DFT results

wurtzite indium arsenide (space group P63mc) (+3% uniaxial strain along [0001]) was studied in DFT-HSE06, where its calculated smallest direct gap equals 0.276 eV. As measured, InAs (wurtzite, P63mc) has a band gap of 0.44 eV (nanostructure, 300 K, polarized photocurrent spectroscopy).
Within DFT-HSE06, triclinic SnC2N2Se2 (space group P-1) (at 1 GPa) is found to have a calculated smallest direct gap of 2.881 eV.
CdHg4SeTe4 (space group Imm2) (-3% biaxial strain in the (001) plane, other dimensions held) was studied in DFT-HSE06, where its calculated smallest direct gap equals 0.217 eV, its energy relative to the unstrained cell equals 18.72 meV/atom and its mean in-plane stress, positive in tension equals -3.146 GPa.
Within r2SCAN+rVV10, C10H7P3 (space group P-1) is found to have a calculated smallest direct gap of 1.916 eV.
Within M06-SX, rhombohedral Ag3NO3Se (space group R3c) (+0.5% uniaxial strain along [1-100]) is found to have a calculated smallest direct gap of 2.355 eV.
BiCl3 (space group Pmmn) was studied in DSH, where its calculated smallest direct gap equals 5.450 eV and its median energy of the optical transitions equals 7.767 eV.
orthorhombic carbon dioxide (space group Pnma) (at 2 GPa) was studied in TPSS, where its calculated smallest direct gap equals 7.242 eV.
Ge5Se4Te (space group I4/mmm) was studied in DFT-HSE06, where its calculated smallest direct gap equals 0.172 eV.
rhombohedral MgBe2Zn2S5 (space group R3m) (-3% biaxial strain in the (10-10) plane, other dimensions held) was studied in GAM, where its calculated smallest direct gap equals 3.568 eV.
Within DD-r2SCANH, CCl2Se4 (space group Pna21) is found to have a calculated smallest direct gap of 3.137 eV.
MgIn2Se2Te2 (space group C2) (-1.2% biaxial strain in the (001) plane) was studied in DD-r2SCANH, where its calculated smallest direct gap equals 2.252 eV.
Within r2SCAN+D3(BJ), monoclinic gold(III) chloride (space group P21/c) is found to have a calculated smallest direct gap of 1.356 eV.